Computed values

r2SCAN run on CuAg3 (Pm-3m) finished: V/N = 15.9 A^3/atom
r2SCAN+D3(BJ) run on WAsBr (P6_3mc) finished: V/N = 20.8 A^3/atom
PBE+D3(BJ) run on GeS2 (P4_2/nmc) finished: V/N = 22.0 A^3/atom [expt.: GeS2 (I-42d): volume = 22.88 Å³/atom (diffraction)]
PET-OMAD-S (machine-learned potential) run on Cd3SSeTe (Imm2) finished: V/N = 28.8 A^3/atom
PBEsol run on RuCuAl4 (R-3m) finished: V/N = 16.2 A^3/atom
PBEsol run on AgMg2GaSe2S2 (Pmn21) finished: V/N = 23.4 A^3/atom
SevenNet-0 (machine-learned potential) run on In4AlGa3N8 (Pm) finished: V/N = 13.7 A^3/atom
RPBE+D3 run on ordered LiBr0.5Cl0.5 (P4/mmm) finished: V/N = 19.1 A^3/atom
PET-OMAD-S (machine-learned potential) run on Pt2Sn3 (P6_3/mmc) finished: V/N = 21.3 A^3/atom [expt.: volume = 21.08 Å³/atom (diffraction)]
MACE-MPA-0 (machine-learned potential) run on CoPd3Ag5Sn3 (P3m1) finished: V/N = 17.7 A^3/atom
LDA run on hcp Li (P6_3/mmc) finished: V/N = 19.1 A^3/atom [expt.: volume = 21.34 Å³/atom (78 K, diffraction)]
MACE-MPA-0 (machine-learned potential) run on GeSiO4 (C2221) finished: V/N = 16.4 A^3/atom
r2SCAN run on HfRhSi (P-62m) finished: V/N = 15.6 A^3/atom
LDA run on Co4C (Pm-3m) (remark: doubtful) finished: V/N = 9.5 A^3/atom
PBE run on Pb4C3Ge (P-43m) finished: V/N = 22.5 A^3/atom
r2SCAN run on Mg4SnSiO8 (F-43m) finished: V/N = 10.4 A^3/atom